DFT results

When Rh7Ga [Fm-3m] is calculated with HSE, the electronic DOS in a window of about ±0.4 eV centered on the Fermi energy is 0.643 states/eV per atom.
In experiments on Li2ZrO3 (C2/c), the smallest direct gap is 5.5 eV (powder, UV-vis diffuse reflectance). When Li2ZrO3 [#65] is calculated with HSE, the calculated Eg (direct) is 5.841 eV.
When a substitutional iron impurity at the copper site (site 2 of 5) in Y2Cu7Al [#115] (1/28 substitution) is calculated with GGA-PBEsol, the electronic DOS in a window of about ±0.4 eV centered on the Fermi energy is 0.562 states/eV per atom, the spin polarization around the Fermi energy is -8.11 % and the largest on-site spin moment is 2.430 μB.
We ran HISS on the (010) surface of Sn5S6 [C2/m] (16.9 Å film) and found that its calculated Eg (direct) is 0.946 eV.